First-principles data

Within vdW-DF2, rock-salt CsH is found to have a theoretical smallest valence-to-conduction band separation at the same k-point of 2.34 eV. In the lab, it shows a band gap of 4.4 eV (at zero pressure).
NaInSe2 in R-3m was studied in revPBE+D3, where its formation energy equals -0.86 eV per atom.
Within r2SCAN+rVV10, TmFeO3 in Pnma (remark: 4f moments left out) is found to have a spin moment at the Fe site of 3.79 Bohr magnetons.
Na₂In₂GeSe₆ in No. 9 was studied in HSE06 hybrid DFT, where its theoretical E_gap equals 2.50 eV. As measured, it has an optical gap of 2.47 eV (at an unstated temperature).
Within LC-ωPBE, Na₃WO₄Cl in No. 129 (r2SCAN-optimized structure) is found to have a theoretical E_gap of 11.76 eV.
Within B3LYP, Be₂(BO₃)(OH) in No. 61 is found to have an optical permittivity ε_opt of 2.45.
La10OSe14 in I41/acd was studied in vdW-DF3-opt2, where its formation energy equals -2.21 eV per atom.
Within r2SCANh, Y3Fe5O12 in Ia-3d is found to have an isotropic modulus of rigidity of 79.2 GPa, a Young's modulus (isotropic average) of 206 GPa, a Poisson's ratio (polycrystalline average) of 0.298, an elastic constant C11 of 277 GPa, an elastic constant C12 of 116 GPa and an elastic constant C13 of 116 GPa. As measured, it has a shear modulus of 78 GPa, a Young's modulus of 200.5 GPa (polycrystal, 295 K), a Poisson's ratio of 0.292 (garnet, 296 K, Hill average of single-crystal stiffnesses), a C11 of 269 GPa (single crystal) and a C12 of 110.6 GPa (garnet, 298 K).
Within HSE06, corrected for spin-orbit coupling, trigonal Mg₃Sb₂ is found to have a theoretical E_gap of 0.46 eV. In experiments on Mg3Sb2 (P-3m1), the band gap is 0.82 eV (α, 298 K).
Within B3LYP, CsGdCdSe₃ in No. 63 (after r2SCAN+rVV10 structural relaxation) is found to have a theoretical E_gap of 3.44 eV. Experimentally, it has a band gap of 2.6 eV (single crystal, (010) face).
Within LAK, NaCl-type NaBr is found to have a TO phonon wavenumber at the Brillouin zone centre of 144 cm^-1. Measurements on NaBr (Fm-3m) find a zone-centre TO phonon of 134 cm⁻¹ (infrared reflectivity oscillator fit).
NaCl-type YSb was studied in B3LYP, where its unit cell dimension a equals 6.278 Å. In the lab, it shows a = 6.163 Å (rock salt, powder XRD refinement).